Simulation summary

optB86b-vdW run on Ga4AlP4As (Imm2, orthorhombic), +1.6% biaxial strain in the (010) plane, other dimensions held finished: computed lowest direct bandgap = 1.237 eV
r2SCAN+rVV10 run on In4Ga2P3As3 (P3m1, trigonal) finished: computed lowest direct bandgap = 0.371 eV
HSE06 hybrid DFT run on strontium chloride (P42/mnm, tetragonal), on the lattice of CaCl2 finished: computed lowest direct bandgap = 7.125 eV [experiment: unstrained SrCl2 (Fm-3m): band gap = 7.5 eV (Cl K and L2)]
HSEsol run on MgAgCl3 (P-31m, trigonal), +2.4% biaxial strain in the (11-20) plane, other dimensions held finished: computed lowest direct bandgap = 4.482 eV
GLLB-SC run on OsRuFe2P8 (C2/m), -1% uniaxial strain along [001] finished: computed lowest direct bandgap = 0.622 eV
RS-DDH run on Ba4PbO5 (I4, tetragonal) finished: computed lowest direct bandgap = 4.314 eV
DFT-LDA run on In2Ga2S3Se (P3m1, trigonal), at 3 GPa finished: computed lowest direct bandgap = 0.828 eV
DSH run on MgTe (F-43m) finished: computed lowest direct bandgap = 3.711 eV [experiment: band gap = 3.5 eV (quoted in the Experimental column of Table 1)]
HLE16 run on LiCa4B3N6 (Im-3m, cubic), on the lattice of LiSr4B3N6 finished: computed lowest direct bandgap = 3.734 eV
vdW-DF3-opt1 run on LiTaIrAl (F-43m, cubic), at 4 GPa finished: computed lowest direct bandgap = 1.243 eV
HSE12 run on CdGaAlSSe3 (P1, triclinic), +2% biaxial strain in the (001) plane finished: computed lowest direct bandgap = 3.165 eV, strain energy = 2.723 meV/atom, mean in-plane stress σ∥ (positive = tensile) = 0.840 GPa
HSE06 hybrid DFT run on LaAgZnSb2 (P3m1, trigonal) finished: computed lowest direct bandgap = 0.467 eV